DFT results

- InAlPSb in Pmm2: DFT-PBEsol lowest ω$_{opt}$(Γ) (< 0 if imaginary) 62.76 cm-1, direction-averaged lattice contribution to the thermal conductivity at 300 K 17.86 W/m-K, directionally averaged lattice thermal conductivity at 300 K without isotope scattering 17.99 W/m-K
- Cd2Zn3Te5 in R3m: DFT (LDA) average volume per atom 30 Å³/atom
- RbNa$_{2}$BN$_{2}$ in I4/mmm, #139: DFT-HSE06 calculated E$_{g}$ 3.2 eV
- Ca$_{2}$PdH$_{4}$ in I4/mmm, #139: DFT-PBEsol average electron effective mass 0.20 mₑ
- CdI2-type SiS$_{2}$ in P$\bar{3}$m1, #164: rVV10 average volume per atom 19 Å³/atom [experimental value: SiS2 (I-42d): volume 21.34 Å³/atom (diffraction)]
- BaMg$_{2}$Ag$_{2}$ in I4/mmm, #139: DFT-HSE06 ΔE$_{f}$ -0.2 eV atom⁻¹
- InPS$_{3}$Se in P1, #1, +3% strain along [001], no Poisson relaxation: DFT-PBEsol static dielectric constant 10
- ZnCd$_{2}$HgS$_{4}$ in P$\bar{4}$2m, #111: HLE16 calculated direct gap E$_{g}$,dir 2.120 eV
- AlBN$_{2}$ in Pm, #6, +1.5% biaxial strain in (100), no Poisson relaxation: r2SCAN+rVV10 mean nearest-neighbour (NN) spacing 1.542 Å, shortest center-to-vertex distance in the N coordination polyhedron 1.375 Å, d$_{max}$ from N to its first coordination shell 1.633 Å
- Mn$_{2}$GeSe$_{4}$ in I$\bar{4}$2m, #121: DFT-r2SCAN (remark: doubtful: it relaxed to a cell whose proportions differ from the given one's by over 8%) harmonic mean of the directional hole effective masses 1.908 mₑ, G$_{H}$ 13.40 GPa, modulus of elasticity (Hill average) 35.17 GPa, maximum local spin moment 4.350 μB, Poisson's ratio (Voigt–Reuss–Hill average) 0.313
- Co$_{2}$Ni$_{2}$GaHg$_{3}$ in Fmmm, #69: DFT-PBEsol average volume per atom 14 Å³/atom
- Rh$_{2}$NiAl$_{3}$ in P4/mmm, #123: DFT-r2SCAN a 2.963 Å, lattice parameter c 8.709 Å, D$_{calc}$ 7.500 g/cc, mean nearest-neighbour (NN) spacing 2.537 Å
- CsRbK$_{2}$I$_{4}$ in P2/m, #10: PET-OMat-S+D3(BJ) (machine-learned potential) (remark: without LO-TO splitting) top zone-centre optical mode 116 cm-1
- Ti$_{4}$N$_{3}$ in Cmmm, #65: DFT-r2SCAN d$_{max}$ from Ti to its first coordination shell 2.114 Å
- Al$_{6}$PAs$_{2}$Sb$_{3}$ in P3m1, #156, biaxially strained by -0.75% in the (0001) plane: DFT-r2SCAN a 4.124 Å, lattice parameter c 20.66 Å, D$_{calc}$ 3.863 g/cc, mean nearest-neighbour (NN) spacing 2.500 Å, shortest center-to-vertex distance in the As coordination polyhedron 2.466 Å, d$_{max}$ from As to its first coordination shell 2.507 Å
- PbAlBHfSe$_{6}$ in R3, #146: MACE-MPA-0+D3(BJ) (machine-learned potential) (remark: doubtful: the cell and its end members may not have kept one structure) ΔE$_{mix}$ vs. R$\bar{3}$ PbB$_{2}$HfSe$_{6}$ and R$\bar{3}$ PbAl$_{2}$HfSe$_{6}$ 53.96 meV/atom
- RaInO6I in P312: DFT-r2SCAN calculated direct gap E$_{g}$,dir 2.865 eV
- ScBiSb2Te6 in R3m: r2SCAN+rVV10 ΔE$_{f}$ -0.5 eV atom⁻¹
- BiSbTe3 in P21/m: DFT-r2SCAN ΔE$_{f}$ -0.2 eV atom⁻¹
- CoV in Pm$\bar{3}$m, #221: RPA@PBEsol (remark: doubtful: it includes the strain energy of another functional's geometry) ΔE$_{f}$ -0.1 eV atom⁻¹
- Zr4CoPd in I422: DFT-PBEsol DOS near E$_{F}$ (about ±0.4 eV) 1.244 states/eV per atom, maximum zone-centre phonon frequency ω$_{max}$ of the modelled cell 219.9 cm-1
- Nb$_{2}$MoPd in P4/mmm, #123: rev-vdW-DF2 ΔE$_{f}$ -0.1 eV atom⁻¹
- Li2TlPO4 in I-42m, -1% uniaxial strain along [100]: PET-MAD-S 1.6 (machine-learned potential) average volume per atom 12 Å³/atom
- AgHgPSe$_{4}$ in Pc, #7: DFT-PBEsol (remark: doubtful) static dielectric constant 16